Computed values

TiRuGe [Ima2] by PBEsol → average volume per atom 14.6 Å3/atom
zinc gallate spinel by r2SCAN+U → rigidity modulus 87 GPa, elastic modulus 228 GPa; vs measured: Young's modulus = 227 GPa (polycrystal)
monoclinic yttrium oxyorthogermanate(20$\bar{1}$) slab [C2/c], against: InP by HSE06, as a correction to r2SCAN → HSE06-calculated ionization energy (IE) 7.63 eV, E$_{vac}$ − E$_{C}$ (HSE06) 1.83 eV
rhombohedral ZnAg$_{3}$Mg$_{4}$ [R$\bar{3}$m] by r²SCAN → average volume per atom 17.9 Å3/atom
orthorhombic ruthenium diboride by r²SCAN → B$_{0}$ 297 GPa; vs measured: bulk modulus = 281 GPa (X-ray diffraction under pressure)
tetragonal Ni$_{2}$TbB$_{2}$C(114) slab [I4/mmm], NSP calculation by r²SCAN → surface energy 2.01 J m⁻²
Ti36N [P-3m1], no spin by r²SCAN → average volume per atom 16.9 Å3/atom
cubic InY$_{3}$C(310) slab [Pm$\bar{3}$m] by r²SCAN → E$_{vac}$ − E$_{F}$ 2.91 eV